Simulation summary

With HISS, we obtain for LuSbO4 (space group I41/a) (on the lattice of LaSbO4) (remark: without LO-TO splitting) a highest zone-center phonon frequency of 708 cm⁻¹.

Calculations on the Mn-Co-Zn compound MnCo2Zn4 (space group R-3m) with MACE-MPA-0 (machine-learned potential) (remark: without LO-TO splitting) yield a highest zone-center phonon frequency of 236 cm⁻¹.

Calculations on the Sc-Hf-Ir compound Sc2HfIr2 (space group P-3m1) (+0.75% axial strain in the [11-20] direction) with r2SCAN meta-GGA (remark: without LO-TO splitting) yield a highest zone-center phonon frequency of 259 cm⁻¹.

With r2SCAN+D3(BJ), we obtain for S (space group P3221) (remark: without LO-TO splitting) a highest zone-center phonon frequency of 507 cm⁻¹. Experimentally, S (Fddd) has a highest zone-centre phonon of 476.8 cm⁻¹ (vibrational spectroscopy below 20 K).